DFT results

Formula; Space group; System; Theory; Result; lab value
NiSe2; Pa-3; -; GGA-PBEsol; "density 7.264 g/cm³; mean distance to the nearest neighbour 2.414 Å; lattice constant a 5.829 Å; mean distance from the Ni site to its 6 nearest neighbours 2.414 Å"; density 6.795 g/cm³ (cubic, 293 K, X-ray cell volume), a = 5.963 Å
La4SnSiGe4; P4/m; -; r2SCAN meta-GGA; "density 6.465 g/cm³; mean distance to the nearest neighbour 2.855 Å; lattice constant a 7.516 Å; lattice constant c 4.514 Å; mean distance from the Si site to its 4 nearest neighbours 2.937 Å"; -
AgNiCuAl; Pmmm, No. 47; -; r2SCAN meta-GGA; "density 8.119 g/cm³; mean distance to the nearest neighbour 2.585 Å; lattice constant a 3.516 Å; lattice constant b 3.789 Å; lattice constant c 3.947 Å; mean distance from the Ag site to its 12 nearest neighbours 2.654 Å"; -
CaZrN2; I-42d, No. 122; -; r2SCAN meta-GGA; "density 3.966 g/cm³; mean distance to the nearest neighbour 2.164 Å; lattice constant a 5.525 Å; lattice constant c 8.740 Å; mean distance from the Ca site to its 4 nearest neighbours 2.417 Å"; -
GeSe2; Pbcn, No. 60; -; r2SCAN meta-GGA; "density 5.205 g/cm³; mean distance to the nearest neighbour 2.494 Å; lattice constant a 5.774 Å; lattice constant b 6.946 Å; lattice constant c 7.336 Å; mean distance from the Ge site to its 6 nearest neighbours 2.849 Å"; GeSe2 (amorphous): density 4.22 g/cm³
Sr2Mg2ZnHg3Si4; P1; -; GGA-PBEsol; "density 6.521 g/cm³; mean distance to the nearest neighbour 2.672 Å; lattice constant a 8.727 Å; lattice constant b 8.751 Å; lattice constant c 8.811 Å"; -
TiSi3O8; Cmmm, No. 65; -; GGA-PBEsol; "density 4.243 g/cm³; mean distance to the nearest neighbour 1.794 Å; lattice constant a 6.026 Å; lattice constant b 6.122 Å; lattice constant c 5.519 Å; mean distance from the Ti site to its 6 nearest neighbours 1.920 Å"; -
CuAgAl2S2Te2; P1, No. 1; P1 ordering, 58% unlike pairs; r2SCAN meta-GGA; "density 4.697 g/cm³; mean distance to the nearest neighbour 2.397 Å; lattice constant a 6.976 Å; lattice constant b 7.021 Å; lattice constant c 8.229 Å"; -
In2B2N3As; Imm2; -; r2SCAN+rVV10; "density 5.790 g/cm³; mean distance to the nearest neighbour 1.740 Å; lattice constant a 3.286 Å; lattice constant b 9.511 Å; lattice constant c 6.759 Å; mean distance from the In site to its 3 nearest neighbours 2.256 Å"; -
Rh3AgCu4; Cm; -; r2SCAN meta-GGA; "density 10.53 g/cm³; mean distance to the nearest neighbour 2.598 Å; lattice constant a 18.06 Å; lattice constant b 2.676 Å; lattice constant c 4.512 Å; β of the conventional cell 103.9 °"; -
Sc3Ga2Al3As8; Cmm2; -; r2SCAN meta-GGA; "density 3.974 g/cm³; mean distance to the nearest neighbour 2.501 Å; lattice constant a 8.198 Å; lattice constant b 8.200 Å; lattice constant c 11.87 Å; mean distance from the As site to its 4 nearest neighbours 2.533 Å"; -
CoPt2Ni5; Cmmm; -; GGA-PBEsol; "density 13.22 g/cm³; mean distance to the nearest neighbour 2.534 Å; lattice constant a 5.097 Å; lattice constant b 7.187 Å; lattice constant c 5.093 Å; mean distance from the Pt site to its 12 nearest neighbours 2.545 Å"; -
Pb3Cu2SSe4; R3m, No. 160; -; r2SCAN meta-GGA; "density 7.961 g/cm³; mean distance to the nearest neighbour 2.771 Å; lattice constant a 4.016 Å; lattice constant c 49.12 Å; mean distance from the Cu site to its 6 nearest neighbours 2.652 Å"; -
CdSnSTe; P4/mmm, No. 123; -; r2SCAN meta-GGA; "density 6.122 g/cm³; mean distance to the nearest neighbour 2.878 Å; lattice constant a 4.291 Å; lattice constant c 5.756 Å; mean distance from the Cd site to its 6 nearest neighbours 2.982 Å"; -
MoCo2Pt; P4/mmm, No. 123; -; r2SCAN meta-GGA; "density 13.13 g/cm³; mean distance to the nearest neighbour 2.612 Å; lattice constant a 3.795 Å; lattice constant c 3.591 Å; mean distance from the Mo site to its 12 nearest neighbours 2.636 Å"; -
Rh4LiGaGe2; P4/mmm; -; r2SCAN meta-GGA; "density 9.943 g/cm³; mean distance to the nearest neighbour 2.574 Å; lattice constant a 4.219 Å; lattice constant c 5.945 Å; mean distance from the Rh site to its 8 nearest neighbours 2.580 Å"; -